DFT results

1. Co2PtTe6 in P-31m, (11-20) surface, 6.7 Å film: HSE03 calculated energy gap 0.0 eV
2. Te2Se in P6_3mc: TASK calculated energy gap 0.9 eV
3. cesium hexachlorostannate in P-3m1: HSE06 calculated energy gap 4.1 eV [experimental value: Cs2SnCl6 (Fm-3m): optical gap 4.89 eV (powder, diffuse reflectance)]
4. Sb3AsS6 in Pmc2_1, ultrathin sheet, 2 ML: rev-vdW-DF2 calculated energy gap 0.8 eV
5. PdBaGe3, (100)-cut slab, t ≈ 9 Å, outermost Pd atoms replaced with Rh: PBEsol calculated energy gap 0.0 eV
6. (1 1 0) NiCo2Ru2Si10 surface in C2/m, film 9.1 angstroms in thickness: HSE06 calculated energy gap 0.0 eV
7. (0 1 0) GaIn4Te3Se2 surface in R3m, film 8.4 angstroms in thickness: LDA calculated energy gap 0.0 eV
8. NbCuSe3 in R-3: PBEsol calculated energy gap 0.0 eV
9. (0 1 0) NbVO4 surface in Pbcn, film 11.5 angstroms in thickness: WC calculated energy gap 0.0 eV
10. thallium(I) telluride in Cmcm: MS1 calculated energy gap 0.0 eV
11. (1 1 0) Pb3Li8 surface in C2/m, film 4.0 angstroms in thickness: HSE06 calculated energy gap 0.0 eV
12. Ir2ZnAl in Fm-3m, (110) surface, 8.5 Å film: LDA calculated energy gap 0.0 eV
13. yttrium chromate(V) in I4_1/amd: PBEsol calculated energy gap 0.0 eV
14. (1 0 1) Al5Co4Ta surface in P4/mmm, film 5.6 angstroms in thickness: HSE06 calculated energy gap 0.0 eV
15. NiSrSO2 in Cmcm: HSE12 calculated energy gap 1.0 eV
16. CdSr2As2 in Cmc2_1: r2SCAN calculated energy gap 1.0 eV